Simulation summary

rhombohedral ZnAlPSe (#160) (+1.6% (0001) biaxial strain) was studied in GGA-PBEsol (remark: without LO-TO splitting), where its highest-frequency Γ mode without LO–TO splitting equals 419 cm^-1. In6SbAs5 (Cm) was studied in WC, where its density of states within about 0.4 eV of the Fermi energy equals 0.086 states/eV per atom. trigonal ZrNiAgAl (#164) was studied in r2SCAN+rVV10, where its density of states within about 0.2 eV of the Fermi energy equals 0.447 states/eV per atom. Within PBEsol+DMFT, trigonal VSn$_2$S$_5$Se (#156) is found to have a maximum long-time d-shell magnetic moment in the paramagnetic phase of 1.102 μB, a maximum instantaneous local moment of a d shell of 2.003 μB and a quasi-particle mass in units of the bare band mass of 2.048. Mg3ScGaO6 (R3m) was studied in SOGGA (remark: doubtful: it includes the strain energy of another functional's geometry), where its formation energy equals -2.69 eV per atom. Within HSE06+D3, rhombohedral LaF$_2$Cl (#166) is found to have a lowest optical phonon frequency at Γ (imaginary shown as negative) of 51.30 cm^-1. Within r²SCAN, zinc-blende BP (F-43m) (+2% uniaxial strain along [110], other dimensions held) (remark: without LO-TO splitting) is found to have a highest-frequency Γ mode without LO–TO splitting of 814 cm^-1. In the lab, unstrained BP (zinc blende, F-43m) shows a highest zone-centre phonon of 794 cm⁻¹ (300 K, Raman scattering). Within r²SCAN, TiHf4 (R-3m) (on the lattice of TiTa4) is found to have a density of states within about 0.2 eV of the Fermi energy of 1.501 states/eV per atom, an unscreened plasma energy averaged over polarisation directions of 5.822 eV, an ω$_p$ (basal plane) of 5.785 eV, a free-carrier plasma energy in the c direction of 5.895 eV, a ρ$_{0λ}$ averaged over transport directions of 5.876 10⁻¹⁶ Ω m² and a resistivity–mean free path product in the basal plane of 5.960 10⁻¹⁶ Ω m².